Computed values

With LAK, we obtain for a neutral Si vacancy (8-fold site) in C49-TiSi2 (30-atom cell, Si-rich) (remark: doubtful: it includes the strain energy of another functional's geometry) a formation energy E_f of 1.1 eV.
Calculations on a neutral Al-on-P antisite defect in ordered Ga0.25Al0.75P0.25As0.75 [No. 160] (32-atom cell, from the pure elements) with MACE-MPA-0 (machine-learned potential) yield a formation energy E_f of 1.9 eV.
Calculations on the (11-20) L11 NiCu surface (7.4 Å film) with LDA yield a WF of 4.9 eV.
With r2SCAN, we obtain for a neutral As-on-P antisite defect in ordered AlP0.25As0.5Sb0.25 [No. 111] (64-atom cell) a calculated max. energy gap near EF of 0.995 eV and a calculated energy gap between occupied and unoccupied states of 0.995 eV.
Calculations on the (111) facet of diamond (C) (12.3 Å film, hydrogen-capped) with r2SCAN yield an ionization potential of 3.6 eV.
Experiment gives CdS (P63mc) an electron affinity of 4.5 eV. Calculations on the (11-20) wurtzite CdS surface [No. 186] (8.3 Å film) with PBEsol yield a conduction band minimum below the vacuum level of 4.3 eV.
Calculations on the (100) ordered W0.5Mo0.5Si2 surface [No. 65] (9.1 Å film) with PBEsol yield an average DOS within approximately ±0.2 eV of the Fermi level of 0.483 states/eV per atom.
Calculations on the (10-10) surface of RhPt [R-3m] (3.9 Å film) with SevenNet-l3i5 (machine-learned potential) yield a surface energy σ of 1.7 J/m^2.
In the lab, Cu (Fm-3m) shows a volume of 11.81 Å³/atom (diffraction). With PBEsol, we obtain for fcc Cu a V/N of 11 Å3/atom.
Calculations on ordered InSe0.5S0.5 [No. 8] with PET-OMat-S+D3(BJ) (machine-learned potential) yield a V/N of 28 Å3/atom.
Calculations on InGa3N3As [No. 8] with PBEsol yield a V/N of 16 Å3/atom.
With PBEsol, we obtain for TiPtSi2 [No. 31] a ΔEf of -0.7 eV per atom.
When the (110) surface of AlSb (F-43m) is measured, the electron affinity is 3.65 eV (single crystal, (110) face, photoelectric threshold minus gap). Calculations on the (110) AlSb surface [No. 216] (15.4 Å film) with HSE06 yield a conduction band minimum below the vacuum level of 4.0 eV.
Calculations on ordered SnPtS2Te1.75Se0.25 [No. 156] with LDA (remark: doubtful: it includes the strain energy of another functional's geometry) yield a ΔEf of -0.3 eV per atom.
Calculations on BePdF6 [No. 148] with SevenNet-0 (machine-learned potential) (remark: without LO-TO splitting) yield a maximum zone-center phonon frequency (no LO-TO splitting) of 547 cm^-1.
With LDA, we obtain for P substituting for Si in SnGeSi [P-3m1] (25% P) (remark: doubtful) an average DOS within approximately ±0.4 eV of the Fermi level of 0.136 states/eV per atom.
With PBEsol, we obtain for ordered AlP0.6As0.4 [No. 8] a length of lattice vector a of 6.802 Å, a length of lattice vector b of 3.927 Å and a unit cell dimension c of 16.19 Å.
Calculations on W2FeB2 [No. 71] with LDA yield an average DOS within approximately ±0.4 eV of the Fermi level of 0.587 states/eV per atom.
With PBE, we obtain for a neutral O interstitial in ordered Hf0.5Zr0.5O2 [No. 65] (24-atom cell, from the pure elements) (remark: doubtful: it includes the strain energy of another functional's geometry) a formation energy E_f of 1.5 eV.
Calculations on BiSb3Te6 [No. 8] with PBE+D3(BJ) yield a length of lattice vector a of 20.12 Å, a length of lattice vector b of 4.300 Å, a unit cell dimension c of 7.457 Å, a D_calc of 6.951 g/cm3, an average distance from each atom to its closest neighbor of 3.036 Å and a conventional unit cell angle β of 97.03 °.
Calculations on a neutral N interstitial in ScTi3N4 [No. 221] (32-atom cell) with PBE yield an average DOS within approximately ±0.4 eV of the Fermi level of 0.353 states/eV per atom.
Calculations on P substituting for C in Ti5C2N3 [C2/m] (1 in 6) with WC yield an average DOS within approximately ±0.4 eV of the Fermi level of 0.351 states/eV per atom.
Calculations on SnSi2 [No. 8] with PET-OMAD-S (machine-learned potential) yield a θD from elastic constants of 326.7 K.
Measurements on TiO2 (anatase, I41/amd) find an electron affinity of 4.1 eV (conduction band minimum relative to vacuum). With PBE, we obtain for the (100) surface of anatase TiO2 [I41/amd] (5.7 Å film) a conduction band minimum below the vacuum level of 4.7 eV.
Calculations on the (100) TaMn surface [No. 65] (8.0 Å film) with PBE yield a WF of 3.6 eV.
Calculations on a neutral Sb-on-Al antisite defect (next to 3 P and 1 Sb) in ordered Ga0.4Al0.6P0.2Sb0.8 [No. 8] (30-atom cell) with PBEsol yield a calculated max. energy gap near EF of 0.435 eV and a calculated energy gap between occupied and unoccupied states of 0.435 eV.
Calculations on a sheet of alpha-TiCl3 [R-3] (2 layers) with rev-vdW-DF2 yield a cleavage energy of 0.2 J/m^2.
With r2SCAN, we obtain for HfVN2 [No. 187] a V/N of 10 Å3/atom.
Calculations on TiCd [P4/nmm] with r2SCAN (remark: doubtful) yield a mean Fermi velocity ⟨vF⟩ of 3.946 10⁵ m/s.
Calculations on the (001) surface of NiSb2 [Pnnm] (5.8 Å film) with PET-MAD-S 1.6 (machine-learned potential) yield a surface energy σ of 1.0 J/m^2.
Calculations on the (100) TeO3 surface [No. 62] (10.6 Å film) with PBE yield an ionization potential of 8.9 eV.
With PET-OMat-S (machine-learned potential), we obtain for FeRu3Zn2Ge2 [I4mm] an arithmetic mean of the Voigt and Reuss shear moduli of 56.45 GPa, a Young's modulus (Voigt–Reuss–Hill average) of 151.0 GPa, a highest zone-center phonon frequency of the computed cell of 257.8 cm^-1 and a mixing enthalpy with respect to P4/mmm Ru2ZnGe and P4/mmm Fe2ZnGe of -5.826 meV/atom.